Relaxed structures from a DFT study of Re on In's site in InP (F-43m)

They can include metastable forms and reference structures, such as a clean host or a free molecule. Learned potentials proposed many of the starting structures, and made any amorphous part.

A periodic cell (In63P64Re), relaxed in r2SCAN+rVV10:
128
Lattice="-11.7714 0 11.7714 0 11.7714 11.7714 -11.7714 11.7714 0" pbc="T T T"
In -2.911 2.91 0.001
In -5.886 5.887 0.003
In -8.86 8.86 0.003
In -2.911 -0.001 2.911
In -5.883 2.943 2.944
In 0 2.91 2.91
In -8.828 5.888 2.944
In -2.942 5.884 2.942
In -5.888 8.831 2.943
In -11.768 8.86 2.912
In -8.861 11.771 2.91
P -4.414 4.416 4.415
P -7.357 7.359 4.415
P -10.301 10.303 4.415
P -13.242 13.241 4.413
In -5.886 0.001 5.886
In -8.829 2.943 5.889
In -2.943 2.943 5.882
In -11.77 5.887 5.886
In -5.886 5.888 5.886
In -0.002 5.887 5.886
In -8.829 8.83 5.884
In -2.942 8.831 5.888
In -11.772 11.773 5.886
In -5.886 11.77 5.886
P -7.357 4.416 7.357
P -10.3 7.359 7.359
P -4.415 7.359 7.357
P -13.244 10.298 7.356
P -7.359 10.301 7.359
P -16.185 13.243 7.357
P -10.298 13.245 7.355
P -13.243 16.185 7.358
In -5.889 2.943 8.828
In -8.83 5.884 8.829
In -2.944 5.889 8.828
In -11.773 8.829 8.829
In -5.884 8.83 8.829
In -14.714 11.771 8.828
In -8.83 11.774 8.83
In -11.771 14.715 8.828
In -8.86 -0.001 8.86
In -11.771 2.91 8.861
In -0.002 8.861 8.861
In -2.911 11.771 8.862
P -10.302 4.413 10.302
P -13.244 7.355 10.299
P -7.359 7.359 10.3
P -16.186 10.298 10.298
P -10.3 10.3 10.3
P -4.416 10.303 10.302
P -19.129 13.241 10.3
P -13.243 13.243 10.3
P -7.356 13.245 10.299
P -16.185 16.185 10.299
P -10.298 16.187 10.298
P -13.242 19.127 10.301
In -8.86 2.91 11.77
In -11.772 5.885 11.772
In -5.885 5.887 11.769
In -14.713 8.829 11.77
In -8.83 8.829 11.773
In -2.911 8.861 11.768
In -17.656 11.773 11.771
In -11.772 11.773 11.772
In -5.887 11.773 11.773
In -14.714 14.715 11.772
In -8.829 14.715 11.771
In -11.772 17.656 11.771
Re -11.773 23.539 11.772
P -22.209 13.105 13.104
P -13.106 22.205 13.107
P -13.241 4.412 13.242
P -16.184 7.359 13.243
P -10.299 7.355 13.245
P -19.128 10.303 13.242
P -13.243 10.3 13.243
P -7.357 10.299 13.245
P -16.187 13.245 13.245
P -10.3 13.243 13.244
P -4.414 13.241 13.243
P -19.143 16.171 13.235
P -13.245 16.187 13.245
P -7.358 16.184 13.244
P -16.17 19.145 13.236
P -10.301 19.127 13.242
In -11.77 8.83 14.714
In -14.713 11.774 14.714
In -8.829 11.771 14.715
In -17.662 14.715 14.714
In -11.772 14.715 14.715
In -20.601 17.652 14.713
In -14.715 17.661 14.714
In -17.654 20.6 14.714
P -13.243 7.359 16.185
P -16.184 10.302 16.185
P -10.299 10.299 16.188
P -19.144 13.235 16.17
P -13.245 13.245 16.188
P -7.358 13.243 16.186
P -22.079 16.171 16.171
P -16.186 16.185 16.187
P -10.3 16.184 16.186
P -19.129 19.127 16.185
P -13.237 19.144 16.17
P -16.171 22.075 16.171
In -11.771 11.773 17.658
In -20.6 14.715 17.652
In -14.715 14.715 17.663
In -17.657 17.657 17.657
In -20.6 20.6 17.66
In -14.714 20.599 17.654
P -13.242 10.303 19.129
P -16.171 13.235 19.145
P -10.3 13.241 19.131
P -19.128 16.185 19.129
P -13.236 16.171 19.143
P -22.078 19.144 19.145
P -16.185 19.127 19.129
P -19.143 22.075 19.143
In -17.652 14.715 20.601
In -20.6 17.661 20.6
In -14.714 17.652 20.601
In -17.66 20.599 20.601
P -16.171 16.171 22.08
P -19.144 19.144 22.079
P -13.105 13.106 22.209
P -22.208 22.207 22.209

A periodic cell (In63P64Re, charge -1, atomic moments summing to 0.6 μB), relaxed in r2SCAN+rVV10:
128
Lattice="-11.7714 0 11.7714 0 11.7714 11.7714 -11.7714 11.7714 0" pbc="T T T"
Re -0.013 0.01 0.009
In -8.832 5.892 2.939
In -2.938 5.872 2.94
In -5.889 8.829 2.941
P -4.413 4.407 4.417
P -7.355 7.353 4.416
P -10.296 10.301 4.413
P -13.238 13.24 4.411
In -5.884 5.881 5.888
In -8.83 8.829 5.884
In -2.938 8.829 5.891
In -11.767 11.771 5.882
In -14.707 14.708 5.883
P -7.356 4.407 7.358
P -10.297 7.351 7.358
P -4.412 7.354 7.359
P -13.24 10.298 7.359
P -7.354 10.298 7.358
P -16.184 13.241 7.358
P -10.297 13.246 7.359
P -13.241 16.188 7.358
In -8.831 5.873 8.834
In -11.771 8.822 8.829
In -5.879 8.829 8.834
In -14.714 11.768 8.83
In -8.826 11.771 8.828
In -17.66 14.708 8.836
In -11.768 14.719 8.831
In -14.707 17.664 8.836
P -10.3 4.401 10.3
P -13.242 7.349 10.302
P -7.355 7.352 10.299
P -16.186 10.298 10.304
P -10.299 10.297 10.3
P -4.407 10.303 10.298
P -19.133 13.241 10.304
P -13.242 13.245 10.301
P -7.356 13.246 10.299
P -16.185 16.188 10.301
P -10.3 16.194 10.303
P -13.241 19.142 10.302
In -11.771 5.867 11.77
In -14.714 8.822 11.771
In -8.828 8.822 11.773
In -17.664 11.772 11.775
In -11.771 11.771 11.772
In -5.878 11.771 11.769
In -20.638 14.672 11.79
In -14.714 14.719 11.775
In -8.827 14.719 11.77
In -17.655 17.658 11.78
In -11.77 17.674 11.773
In -14.674 20.646 11.786
P -22.203 13.099 13.1
P -13.1 22.206 13.102
P -13.243 4.401 13.242
P -10.301 7.349 13.241
P -16.185 7.352 13.245
P -19.132 10.302 13.247
P -13.243 10.298 13.244
P -7.356 10.298 13.24
P -16.186 13.245 13.245
P -10.3 13.245 13.243
P -4.406 13.24 13.239
P -19.14 16.173 13.237
P -13.241 16.194 13.243
P -7.354 16.187 13.244
P -16.171 19.146 13.235
P -10.299 19.142 13.245
In -11.77 8.822 14.714
In -20.638 11.789 14.677
In -14.716 11.772 14.716
In -8.828 11.768 14.714
In -23.524 14.666 14.671
In -17.661 14.72 14.717
In -11.773 14.719 14.715
In -5.879 14.707 14.709
In -20.597 17.65 14.716
In -14.713 17.67 14.714
In -17.649 20.601 14.713
In -11.784 20.646 14.677
In -14.668 23.529 14.672
P -13.243 7.352 16.186
P -16.185 10.298 16.188
P -10.302 10.299 16.185
P -19.141 13.241 16.173
P -13.244 13.246 16.186
P -7.355 13.24 16.186
P -22.078 16.169 16.169
P -16.185 16.194 16.184
P -10.298 16.188 16.188
P -19.131 19.135 16.184
P -13.234 19.146 16.172
P -16.167 22.079 16.169
In -17.658 11.777 17.656
In -11.774 11.772 17.663
In -20.597 14.72 17.654
In -14.716 14.721 17.659
In -8.833 14.706 17.662
In -23.535 17.657 17.658
In -17.657 17.665 17.657
In -11.778 17.66 17.655
In -20.6 20.603 17.665
In -14.713 20.601 17.651
In -17.655 23.535 17.658
P -13.245 10.303 19.134
P -16.174 13.242 19.138
P -10.303 13.241 19.134
P -19.131 16.195 19.13
P -13.236 16.175 19.139
P -16.186 19.135 19.131
P -22.081 19.15 19.146
P -19.146 22.081 19.146
In -14.677 11.791 20.636
In -17.654 14.721 20.597
In -11.789 14.675 20.635
In -20.601 17.672 20.602
In -14.716 17.651 20.597
In -17.666 20.603 20.602
In -23.527 20.653 20.647
In -20.645 23.53 20.647
P -16.171 16.172 22.078
P -19.147 19.151 22.083
P -13.103 13.105 22.198
P -22.222 22.228 22.223
In -14.673 14.669 23.523
In -17.659 17.659 23.536
In -20.647 20.654 23.53

A periodic cell (In63P64Re, charge +1, atomic moments summing to 0.8 μB), relaxed in r2SCAN+rVV10:
128
Lattice="-11.7714 0 11.7714 0 11.7714 11.7714 -11.7714 11.7714 0" pbc="T T T"
Re -0.001 0 0
In -2.92 2.922 0.02
In -5.882 5.883 0.002
In -8.848 8.845 0.015
In -2.921 0.017 2.927
In -5.886 2.946 2.949
In -0.025 2.927 2.933
In -8.826 5.881 2.949
In -2.946 5.89 2.949
In -11.748 8.842 2.931
In -5.885 8.825 2.949
In -8.851 11.751 2.928
P -4.412 4.414 4.416
P -7.359 7.356 4.416
P -10.305 10.302 4.425
P -13.239 13.236 4.425
In -5.886 0.001 5.886
In -8.827 2.946 5.881
In -2.946 2.946 5.891
In -11.773 5.885 5.886
In -5.886 5.885 5.886
In 0.001 5.885 5.885
In -14.713 8.832 5.888
In -8.825 8.824 5.891
In -2.947 8.824 5.88
In -11.771 11.771 5.904
In -5.886 11.772 5.886
In -8.83 14.71 5.888
P -7.36 4.414 7.355
P -10.307 7.358 7.357
P -4.413 7.356 7.356
P -13.245 10.3 7.362
P -7.357 10.304 7.357
P -16.186 13.239 7.358
P -10.297 13.243 7.363
P -13.236 16.184 7.358
In -8.851 0.017 8.845
In -11.747 2.927 8.838
In -5.887 2.946 8.823
In -14.714 5.888 8.835
In -8.826 5.889 8.822
In -2.946 5.881 8.823
In -17.655 8.829 8.834
In -11.772 8.832 8.832
In -5.887 8.825 8.822
In -0.024 8.842 8.841
In -14.714 11.773 8.833
In -8.829 11.771 8.834
In -2.92 11.75 8.844
In -11.77 14.711 8.833
In -5.887 14.713 8.834
In -8.828 17.653 8.835
P -10.306 4.42 10.301
P -13.245 7.362 10.301
P -7.358 7.357 10.301
P -16.185 10.3 10.301
P -10.301 10.301 10.301
P -4.417 10.302 10.301
P -19.128 13.238 10.301
P -13.242 13.242 10.301
P -7.357 13.242 10.302
P -16.188 16.184 10.301
P -10.297 16.181 10.302
P -13.24 19.122 10.303
In -8.852 2.923 11.752
In -11.772 5.899 11.771
In -5.889 5.884 11.77
In -14.714 8.832 11.773
In -8.829 8.832 11.77
In -2.925 8.846 11.756
In -17.651 11.771 11.771
In -11.772 11.771 11.771
In -5.892 11.771 11.772
In -14.715 14.711 11.768
In -8.828 14.711 11.774
In -11.771 17.644 11.771
P -22.207 13.107 13.1
P -13.109 22.203 13.1
P -13.237 4.42 13.242
P -16.186 7.358 13.242
P -10.299 7.362 13.242
P -19.126 10.302 13.242
P -13.243 10.301 13.242
P -7.358 10.3 13.242
P -16.186 13.242 13.241
P -10.301 13.242 13.242
P -4.416 13.238 13.243
P -19.148 16.166 13.239
P -13.246 16.181 13.241
P -7.355 16.184 13.242
P -16.172 19.142 13.239
P -10.303 19.122 13.241
In -8.83 5.888 14.707
In -11.771 8.832 14.711
In -5.889 8.829 14.709
In -14.715 11.771 14.709
In -8.83 11.773 14.71
In -17.657 14.713 14.709
In -11.773 14.711 14.71
In -14.716 17.653 14.708
P -13.236 7.358 16.185
P -16.186 10.304 16.185
P -10.298 10.3 16.181
P -19.147 13.241 16.165
P -13.247 13.243 16.18
P -7.357 13.239 16.185
P -22.068 16.166 16.165
P -16.188 16.185 16.186
P -10.307 16.183 16.186
P -19.129 19.128 16.186
P -13.246 19.145 16.166
P -16.169 22.071 16.166
In -11.773 11.771 17.639
In -8.831 8.832 17.655
In -14.714 14.71 17.655
In -17.658 17.658 17.657
P -13.238 10.302 19.118
P -16.167 13.242 19.149
P -10.305 13.236 19.119
P -19.127 16.184 19.129
P -13.247 16.167 19.149
P -22.069 19.145 19.148
P -16.186 19.128 19.128
P -19.146 22.071 19.148
P -16.166 16.166 22.076
P -19.142 19.142 22.077
P -13.108 13.107 22.215
P -22.206 22.203 22.216

A periodic cell (In26P27Re, charge +3, net moment 1 μB), relaxed in HSE06:
54
Lattice="-8.8286 0 8.8286 0 8.8286 8.8286 -8.8286 8.8286 0" pbc="T T T"
In -2.973 3 0.074
In -5.879 5.875 0.056
In -8.771 5.884 2.949
In -2.955 0.051 2.959
In -5.883 2.96 2.952
In -0.075 2.999 2.984
In -2.961 5.889 2.952
In -5.869 8.775 2.97
P -4.411 4.407 4.417
P -7.363 7.358 4.435
P -10.279 10.274 4.433
In -8.751 3.012 5.833
In -5.873 0.052 5.871
In -2.94 2.958 5.879
In -11.767 5.907 5.894
In -5.868 5.888 5.876
In -0.06 5.877 5.873
In -8.816 8.823 5.921
In -2.964 8.771 5.854
In -5.896 11.762 5.901
P -7.371 4.447 7.37
P -10.306 7.361 7.356
P -4.423 7.364 7.369
P -13.23 10.28 7.373
P -7.352 10.298 7.359
P -10.283 13.216 7.372
In -5.862 2.989 8.758
In -8.828 5.938 8.829
In -2.952 5.873 8.772
In -11.745 8.827 8.837
In -5.911 8.829 8.823
In -8.825 11.74 8.831
Re -8.821 17.614 8.835
P -16.341 10.108 10.121
P -10.197 16.325 10.166
P -10.284 4.448 10.29
P -13.233 7.364 10.292
P -7.348 7.361 10.304
P -10.302 10.298 10.3
P -4.423 10.281 10.287
P -13.241 13.243 10.309
P -7.367 13.217 10.292
In -8.838 8.826 11.736
In -5.891 5.902 11.763
In -11.764 11.762 11.753
P -10.29 7.36 13.222
P -13.242 10.321 13.243
P -7.375 10.277 13.227
P -10.322 13.252 13.231
P -13.244 16.185 13.243
P -16.168 13.246 13.252
P -13.246 13.246 16.173
P -16.296 16.323 16.315
P -10.135 10.091 16.383

A periodic cell (In26P27Re, charge +2, net moment 2 μB), relaxed in HSE06:
54
Lattice="-8.8286 0 8.8286 0 8.8286 8.8286 -8.8286 8.8286 0" pbc="T T T"
In -5.877 5.883 0.045
In -2.954 2.963 0.056
In -5.881 2.955 2.948
In -5.879 8.799 2.95
In -2.951 0.048 2.953
In -0.052 2.962 2.953
In -8.786 5.883 2.952
In -2.954 5.887 2.955
P -4.412 4.406 4.416
P -7.36 7.364 4.428
P -10.289 10.287 4.431
In -5.876 0.048 5.876
In -8.776 2.962 5.874
In -2.947 2.954 5.88
In -11.763 5.898 5.895
In -5.875 5.887 5.873
In -0.044 5.885 5.876
In -8.824 8.827 5.909
In -2.953 8.797 5.876
In -5.899 11.77 5.899
P -7.362 4.435 7.363
P -10.299 7.358 7.359
P -4.428 7.363 7.361
P -13.226 10.287 7.366
P -7.356 10.296 7.36
P -10.289 13.225 7.367
In -5.878 2.961 8.773
In -8.829 5.915 8.829
In -2.952 5.883 8.782
In -11.75 8.828 8.833
In -5.906 8.828 8.826
In -8.828 11.75 8.829
Re -8.825 17.624 8.832
P -16.336 10.167 10.146
P -10.186 16.306 10.182
P -10.293 4.435 10.296
P -13.228 7.364 10.298
P -7.356 7.357 10.3
P -10.298 10.297 10.3
P -4.429 10.288 10.294
P -13.244 13.24 10.305
P -7.365 13.225 10.293
In -8.831 8.829 11.749
In -5.893 5.897 11.762
In -11.76 11.77 11.757
P -10.296 7.365 13.23
P -13.243 10.327 13.243
P -7.364 10.288 13.228
P -16.177 13.241 13.243
P -10.309 13.24 13.244
P -13.241 16.179 13.244
P -13.24 13.24 16.179
P -10.143 10.158 16.347
P -16.3 16.306 16.303

A periodic cell (In26P27Re, charge -1, net moment 1 μB), relaxed in HSE06:
54
Lattice="-8.8286 0 8.8286 0 8.8286 8.8286 -8.8286 8.8286 0" pbc="T T T"
In -5.881 2.943 2.943
In -8.841 5.941 2.906
P -4.409 4.412 4.418
P -7.346 7.354 4.422
P -10.298 10.298 4.414
In -5.885 5.882 5.899
In -8.822 8.835 5.883
In -11.764 11.776 5.892
P -7.354 4.391 7.362
P -10.294 7.354 7.362
P -4.407 7.356 7.36
P -13.243 10.298 7.358
P -7.351 10.307 7.361
P -10.296 13.256 7.358
Re -8.83 0.077 8.826
In -14.753 5.943 8.815
In -8.825 5.875 8.83
In -11.773 8.835 8.832
In -5.876 8.835 8.831
In -8.822 11.795 8.833
In -14.741 11.727 8.858
In -11.714 14.776 8.853
P -10.105 16.34 10.134
P -16.27 10.13 10.219
P -10.291 4.392 10.302
P -13.235 7.355 10.31
P -7.353 7.353 10.302
P -10.295 10.307 10.303
P -4.4 10.296 10.306
P -13.235 13.251 10.284
P -7.346 13.255 10.31
In -17.627 11.729 11.747
In -11.707 17.63 11.719
In -11.758 5.881 11.768
In -14.713 8.841 11.774
In -8.825 8.836 11.778
In -11.77 11.791 11.777
In -14.7 14.717 11.781
P -10.295 7.354 13.245
P -13.236 10.316 13.248
P -16.195 13.252 13.248
P -10.285 13.254 13.244
P -13.238 16.218 13.246
P -7.348 10.297 13.252
In -11.761 8.841 14.719
In -8.849 11.737 14.736
In -14.706 11.791 14.715
In -11.776 14.717 14.71
In -17.63 14.775 14.765
In -14.767 17.63 14.775
P -13.24 13.254 16.203
P -10.215 10.158 16.263
P -16.354 16.341 16.375
In -11.743 11.735 17.634

A periodic cell (In26P27Re, charge +4), relaxed in HSE06 with forces of up to 0.15 eV/Å left:
54
Lattice="-8.8286 0 8.8286 0 8.8286 8.8286 -8.8286 8.8286 0" pbc="T T T"
In -3.018 3.03 0.098
In -5.864 5.873 0.078
In -2.978 0.071 2.979
In -5.875 2.953 2.951
In -0.087 3.01 3.003
In -8.755 5.874 2.963
In -2.957 5.879 2.96
In -5.84 8.759 2.989
P -4.409 4.396 4.418
P -7.36 7.362 4.437
P -10.272 10.263 4.437
In -5.849 0.071 5.848
In -8.734 3.028 5.81
In -3.012 8.752 5.817
In -2.949 2.948 5.882
In -11.76 5.91 5.897
In -5.87 5.878 5.87
In -0.074 5.87 5.861
In -8.813 8.816 5.93
In -5.914 11.773 5.908
P -7.374 4.439 7.377
P -10.3 7.355 7.357
P -4.436 7.365 7.366
P -13.22 10.261 7.386
P -7.356 10.299 7.357
P -10.279 13.213 7.377
In -5.828 3.009 8.739
In -8.827 5.936 8.829
In -2.97 5.867 8.751
In -11.726 8.816 8.845
In -5.93 8.822 8.817
In -8.824 11.732 8.832
Re -8.818 17.611 8.838
P -16.378 10.117 10.1
P -10.163 16.328 10.152
P -10.279 4.44 10.285
P -13.219 7.363 10.299
P -7.353 7.356 10.303
P -10.299 10.3 10.301
P -4.433 10.266 10.277
P -7.369 13.213 10.289
P -13.236 13.252 10.312
In -8.839 8.822 11.727
In -11.751 11.772 11.743
In -5.897 5.904 11.759
P -10.291 7.367 13.222
P -7.379 10.268 13.223
P -13.249 10.354 13.238
P -10.321 13.258 13.229
P -13.242 16.175 13.242
P -16.172 13.254 13.251
P -13.255 13.259 16.166
P -16.324 16.329 16.331
P -10.083 10.095 16.412

A periodic cell (In26P27Re, charge -2), relaxed in HSE06:
54
Lattice="-8.8286 0 8.8286 0 8.8286 8.8286 -8.8286 8.8286 0" pbc="T T T"
In -8.852 5.973 2.879
P -4.403 4.404 4.41
P -7.337 7.353 4.416
P -10.294 10.296 4.398
In -5.886 5.872 5.896
In -8.814 8.839 5.872
In -11.757 11.767 5.888
P -4.402 7.352 7.348
P -13.249 10.295 7.347
P -10.298 13.268 7.341
P -7.352 4.371 7.354
P -10.29 7.355 7.353
P -7.346 10.321 7.35
Re -8.851 0.169 8.794
In -8.821 5.863 8.818
In -11.775 8.838 8.827
In -5.869 8.84 8.814
In -8.818 11.819 8.824
In -14.747 11.704 8.878
In -11.684 14.809 8.865
P -10.038 16.386 10.075
P -16.255 10.079 10.224
P -10.284 4.373 10.289
P -13.231 7.354 10.306
P -7.351 7.354 10.287
P -10.294 10.319 10.292
P -4.391 10.294 10.294
P -13.236 13.265 10.261
P -7.336 13.266 10.309
In -17.594 11.706 11.73
In -11.675 17.604 11.681
In -11.748 5.871 11.751
In -8.826 8.839 11.768
In -14.695 8.855 11.782
In -11.773 11.813 11.769
In -5.879 11.764 11.759
In -14.693 14.717 11.774
P -10.291 7.348 13.233
P -13.231 10.332 13.238
P -7.344 10.293 13.245
P -16.202 13.264 13.233
P -10.283 13.274 13.23
P -13.238 16.237 13.23
In -11.778 8.837 14.683
In -8.868 11.733 14.712
In -14.697 11.813 14.699
In -11.782 14.725 14.692
In -17.603 14.806 14.779
In -14.793 17.6 14.79
P -10.256 10.153 16.2
P -13.24 13.274 16.198
P -16.404 16.388 16.426
In -11.746 11.73 17.598
In -14.771 14.804 17.62

A periodic cell (In26P27Re, charge -4), relaxed in HSE06:
54
Lattice="-8.8286 0 8.8286 0 8.8286 8.8286 -8.8286 8.8286 0" pbc="T T T"
P -4.42 4.409 4.409
P -7.383 7.306 4.382
P -10.299 10.305 4.398
In -8.824 8.815 5.848
In -5.907 5.887 5.906
In -11.768 11.771 5.898
P -7.357 10.293 7.345
P -10.306 13.268 7.348
P -7.361 4.364 7.364
P -10.31 7.346 7.35
P -4.382 7.319 7.367
P -13.27 10.302 7.361
Re -8.847 0.252 8.813
In -8.831 5.856 8.826
In -11.813 8.815 8.835
In -5.854 8.821 8.809
In -8.838 11.799 8.819
In -14.759 11.72 8.924
In -11.645 14.794 8.939
P -10.031 16.463 10.037
P -16.269 10.152 10.229
P -10.293 4.364 10.294
P -13.284 7.31 10.276
P -7.354 7.353 10.298
P -10.312 10.292 10.298
P -4.398 10.309 10.285
P -13.242 13.264 10.29
P -7.369 13.27 10.289
In -8.957 14.785 11.646
In -11.757 5.887 11.743
In -14.754 8.841 11.742
In -17.569 11.721 11.734
In -5.908 11.777 11.744
In -11.675 17.606 11.668
In -8.846 8.819 11.797
In -11.81 11.783 11.786
In -14.692 14.703 11.789
P -13.259 10.288 13.226
P -16.187 13.262 13.238
P -10.319 13.253 13.229
P -13.248 16.258 13.236
P -10.286 7.313 13.266
P -7.37 10.309 13.251
In -11.757 8.856 14.715
In -8.917 11.74 14.743
In -14.698 11.783 14.675
In -11.805 14.703 14.683
In -17.544 14.788 14.83
In -14.825 17.602 14.805
P -10.249 10.184 16.228
P -13.261 13.257 16.173
P -16.464 16.464 16.444
In -14.851 14.792 17.528
In -11.737 11.742 17.563

A periodic cell (In26P27Re, charge -3, net moment 1 μB), relaxed in HSE06:
54
Lattice="-8.8286 0 8.8286 0 8.8286 8.8286 -8.8286 8.8286 0" pbc="T T T"
P -4.403 4.409 4.408
P -7.346 7.338 4.402
P -10.288 10.301 4.394
In -5.891 5.878 5.901
In -8.81 8.834 5.861
In -11.76 11.764 5.886
P -7.341 10.313 7.346
P -10.3 13.258 7.34
P -7.353 4.37 7.359
P -4.388 7.341 7.352
P -10.29 7.356 7.352
P -13.255 10.298 7.353
Re -8.84 0.187 8.803
In -8.822 5.861 8.821
In -11.785 8.831 8.831
In -5.855 8.836 8.81
In -8.821 11.81 8.822
In -14.743 11.719 8.898
In -11.669 14.794 8.886
P -10.026 16.392 10.053
P -16.264 10.13 10.219
P -10.28 4.367 10.29
P -13.246 7.341 10.298
P -7.349 7.359 10.288
P -10.299 10.311 10.297
P -4.383 10.3 10.289
P -13.231 13.268 10.276
P -7.339 13.257 10.304
In -11.744 5.878 11.745
In -17.571 11.723 11.738
In -8.881 14.788 11.689
In -11.66 17.596 11.669
In -8.832 8.833 11.78
In -14.721 8.862 11.758
In -11.787 11.8 11.777
In -5.88 11.764 11.758
In -14.685 14.72 11.777
P -10.288 7.336 13.247
P -13.235 10.309 13.233
P -7.353 10.3 13.249
P -16.178 13.269 13.238
P -10.298 13.27 13.225
P -13.237 16.254 13.233
In -11.755 8.856 14.704
In -8.888 11.745 14.721
In -14.687 11.8 14.687
In -11.787 14.722 14.685
In -17.581 14.788 14.791
In -14.808 17.595 14.803
P -10.236 10.179 16.224
P -13.245 13.273 16.181
P -16.43 16.391 16.435
In -11.74 11.743 17.579
In -14.792 14.793 17.59

A periodic cell (In26P27Re, net moment 2 μB), relaxed in HSE06:
54
Lattice="-8.8286 0 8.8286 0 8.8286 8.8286 -8.8286 8.8286 0" pbc="T T T"
In -5.922 5.925 0.004
In -5.886 2.944 2.946
In -8.823 5.927 2.921
In -2.938 5.871 2.932
In -11.723 8.822 2.904
In -8.831 11.75 2.931
In -5.874 8.817 2.962
P -4.412 4.408 4.416
P -7.35 7.349 4.431
P -10.292 10.292 4.419
In -2.939 2.946 5.884
In -5.888 5.87 5.898
In -8.821 8.831 5.895
In -2.953 8.82 5.87
P -7.366 4.392 7.369
P -10.302 7.355 7.359
P -4.417 7.351 7.356
P -13.244 10.295 7.356
P -7.351 10.304 7.361
P -10.293 13.244 7.355
Re -8.83 0.078 8.825
In -8.829 5.89 8.828
In -2.901 5.929 8.826
In -11.774 8.832 8.831
In -5.882 8.831 8.827
In -14.737 11.735 8.836
In -2.928 11.74 8.818
In -8.826 11.78 8.831
P -10.135 16.328 10.143
P -16.262 10.12 10.237
P -10.291 4.393 10.287
P -13.236 7.351 10.305
P -7.354 7.354 10.299
P -10.303 10.304 10.299
P -4.411 10.294 10.304
P -13.24 13.249 10.283
P -7.357 13.245 10.308
In -8.833 8.832 11.763
In -11.775 11.783 11.767
In -14.706 14.72 11.772
P -10.304 7.353 13.23
P -13.241 10.314 13.244
P -7.362 10.293 13.241
P -16.189 13.25 13.246
P -10.301 13.253 13.239
P -13.243 16.211 13.243
In -8.835 5.929 14.738
In -14.71 11.783 14.718
In -8.831 11.755 14.718
In -11.78 14.722 14.713
In -5.933 8.822 14.754
P -10.228 10.143 16.246
P -13.245 13.252 16.199
P -16.341 16.326 16.353

A periodic cell (In26P27Re), relaxed in HSE06:
54
Lattice="-8.8286 0 8.8286 0 8.8286 8.8286 -8.8286 8.8286 0" pbc="T T T"
In -2.914 2.916 0.006
In -2.909 0.007 2.911
In -5.886 2.948 2.941
In -0.005 2.917 2.916
In -8.83 5.913 2.925
In -2.948 5.887 2.946
P -4.412 4.406 4.416
P -7.355 7.358 4.418
P -10.296 10.296 4.421
In -5.919 0.008 5.917
In -8.823 2.918 5.912
In -2.941 2.947 5.889
In -11.777 5.894 5.883
In -5.88 5.887 5.883
In -8.827 8.83 5.892
P -7.352 4.416 7.354
P -10.298 7.351 7.36
P -4.415 7.357 7.358
P -13.238 10.296 7.36
P -7.356 10.301 7.361
P -10.296 13.247 7.359
In -5.914 2.915 8.822
In -14.737 5.915 8.827
In -8.828 5.883 8.829
In -2.918 5.916 8.829
In -11.769 8.829 8.829
In -5.887 8.829 8.829
In -8.828 11.78 8.829
Re -8.827 17.638 8.83
P -16.317 10.165 10.168
P -10.163 16.31 10.168
P -10.302 4.416 10.306
P -13.241 7.358 10.301
P -7.357 7.351 10.299
P -10.299 10.301 10.299
P -4.417 10.297 10.3
P -13.248 13.239 10.288
P -7.358 13.248 10.3
In -5.882 5.892 11.773
In -14.735 8.835 11.752
In -8.829 8.83 11.766
In -11.769 11.783 11.765
P -10.299 7.357 13.24
P -13.241 10.315 13.244
P -7.359 10.297 13.238
P -16.194 13.239 13.237
P -13.243 16.212 13.243
P -10.294 13.238 13.251
In -8.828 5.915 14.734
In -11.749 8.833 14.736
In -14.719 11.783 14.718
P -13.235 13.238 16.195
P -10.168 10.167 16.317
P -16.319 16.31 16.321

A periodic cell (In26P27Re, charge +1, net moment 3 μB), relaxed in HSE06:
54
Lattice="-8.8286 0 8.8286 0 8.8286 8.8286 -8.8286 8.8286 0" pbc="T T T"
In -5.893 5.918 0.028
In -2.93 0.039 2.931
In -5.887 2.949 2.941
In -0.012 2.925 2.939
In -8.804 5.917 2.939
In -2.936 5.864 2.94
In -5.855 8.806 2.976
P -4.413 4.401 4.415
P -7.346 7.354 4.435
P -10.288 10.29 4.429
In -5.9 0.039 5.897
In -2.94 2.952 5.889
In -11.77 5.894 5.889
In -5.888 5.863 5.892
In -0.026 5.922 5.894
In -8.819 8.825 5.902
In -2.971 8.811 5.854
In -5.891 11.784 5.892
P -4.43 7.36 7.349
P -7.37 4.392 7.367
P -10.297 7.352 7.361
P -13.23 10.29 7.368
P -7.356 10.307 7.359
P -10.292 13.247 7.364
Re -8.83 0.047 8.828
In -5.895 2.923 8.814
In -8.829 5.888 8.828
In -2.931 5.922 8.799
In -11.757 8.825 8.838
In -5.902 8.828 8.822
In -8.825 11.775 8.832
In -2.94 11.756 8.837
P -16.26 10.114 10.229
P -10.159 16.32 10.172
P -10.287 4.392 10.289
P -13.223 7.355 10.313
P -7.359 7.351 10.297
P -10.3 10.307 10.299
P -4.423 10.291 10.29
P -13.241 13.249 10.289
P -7.359 13.248 10.3
In -5.888 5.892 11.767
In -8.835 8.828 11.753
In -11.767 11.784 11.763
P -10.306 7.359 13.226
P -13.242 10.327 13.243
P -7.367 10.291 13.232
P -16.191 13.251 13.246
P -10.299 13.252 13.24
P -13.243 16.196 13.243
In -8.822 11.758 14.712
P -13.245 13.251 16.192
P -10.225 10.132 16.256
P -16.315 16.32 16.327
